With PBEsol+SOC, we obtain for TiPdTe4 (P-3m1) (constrained to the PtPdTe4 lattice) a largest atomic spin magnetic moment of 0.364 μ_B and a max. abs. orbital moment on a single atom of 0.002 μ_B.
Calculations on PrHI2 (P63/mmc) with rVV10+SOC yield a largest atomic spin magnetic moment of 1.914 μ_B and a max. abs. orbital moment on a single atom of 0.859 μ_B.
With r2SCAN meta-GGA, we obtain for Cs4IrO4 (C2/m) a largest atomic spin magnetic moment of 1.356 μ_B.
With AM05, we obtain for Mn2SnS4 (Cmmm) (under +2.25% shear between [010] and [100]) a largest atomic spin magnetic moment of 4.186 μ_B.
With HISS, we obtain for AgMnO2 (C2/m) (-2% biaxial strain in the (100) plane) (remark: not the ground state) a largest atomic spin magnetic moment of 3.500 μ_B, a strain energy of 7.623 meV atom⁻¹ and a mean biaxial stress (tension positive) of -4.730 GPa.
Calculations on MgHg2MnTe4 (P-4m2) with r2SCAN+SOC (remark: not the ground state) yield a largest atomic spin magnetic moment of 4.420 μ_B and a max. abs. orbital moment on a single atom of 0.015 μ_B.
With SCAN+rVV10, we obtain for Sr2RuInO6 (Fm-3m) (constrained to the Sr2RuAlO6 lattice) a largest atomic spin magnetic moment of 2.006 μ_B.
With HSE06 hybrid DFT, we obtain for LiMgPdSn-type VFeCoSi (remark: doubtful) a largest atomic spin magnetic moment of 1.552 μ_B.
Calculations on ordered MgScMo0.5W0.5O4 (C2/m) (uniaxial ε_[010] = +1.5%, ε⊥ = 0) with vdW-DF2 (remark: not the ground state; doubtful: the run may have ended in a false, metastable or unconverged electronic or spin state) yield a largest atomic spin magnetic moment of 0.000 μ_B.
With HSE06 hybrid DFT, we obtain for Sc3VN4 (Cmmm) a largest atomic spin magnetic moment of 1.619 μ_B.
Calculations on monoclinic LiMnO2 (C2/m) with DFT (PBEsol) (remark: not the ground state) yield a largest atomic spin magnetic moment of 3.288 μ_B. As measured, LiMnO2 (Pmmn) has an ordered moment of 3.69 μB (for Mn, 11 K, neutron powder diffraction).
Calculations on FrMnCl3 (P63/mmc) with vdW-DF-cx+U+SOC (remark: not the ground state) yield a largest atomic spin magnetic moment of 4.595 μ_B and a max. abs. orbital moment on a single atom of 0.001 μ_B.
With revTPSS, we obtain for CoC2N2S2 (C2/m) (at 2 GPa) a largest atomic spin magnetic moment of 1.768 μ_B. As measured, CoC2N2S2 (C2/m) at ambient pressure has an ordered moment of 3.02 μB (for Co, 1.5 K, neutron powder diffraction).
With r2SCAN meta-GGA, we obtain for AgNi2AlO4 (I-42m) (-1.2% equibiaxial strain in (110)) a largest atomic spin magnetic moment of 1.640 μ_B, a strain energy of -52.25 meV atom⁻¹ and a mean biaxial stress (tension positive) of 2.573 GPa.
With r2SCAN meta-GGA, we obtain for Mn2YBiO6 (R3) a largest atomic spin magnetic moment of 3.863 μ_B.
Calculations on Mn3HgTe4 (Pm) with HSE03 (remark: not the ground state) yield a largest atomic spin magnetic moment of 4.541 μ_B.
With PBEsol+SOC, we obtain for Rb2MnF5Br (I4mm) a largest atomic spin magnetic moment of 2.747 μ_B and a max. abs. orbital moment on a single atom of 0.025 μ_B.
Calculations on GdGa3O6 (R3) (-1.2% uniaxial strain parallel to [0001]) with RS-DDH yield a largest atomic spin magnetic moment of 6.842 μ_B.
Calculations on NaCrTiS4 (Cm) (at a pressure of 5 GPa) with LAK yield a largest atomic spin magnetic moment of 2.910 μ_B.
Calculations on NaMgCuF6 (P312) with DFT-LDA yield a largest atomic spin magnetic moment of 1.063 μ_B.
With HSE06 hybrid DFT, we obtain for FePb3SeTe3 (R3m) (remark: not the ground state) a largest atomic spin magnetic moment of 3.503 μ_B.
With OFR2, we obtain for FeC2N2SeS (Cm) (remark: not the ground state) a largest atomic spin magnetic moment of 3.408 μ_B.
Calculations on KSc2FeO6 (R-3) with TPSSh yield a largest atomic spin magnetic moment of 2.483 μ_B.
Calculations on ordered CrSe1.5S0.5 (Cm) with TASK yield a largest atomic spin magnetic moment of 2.873 μ_B.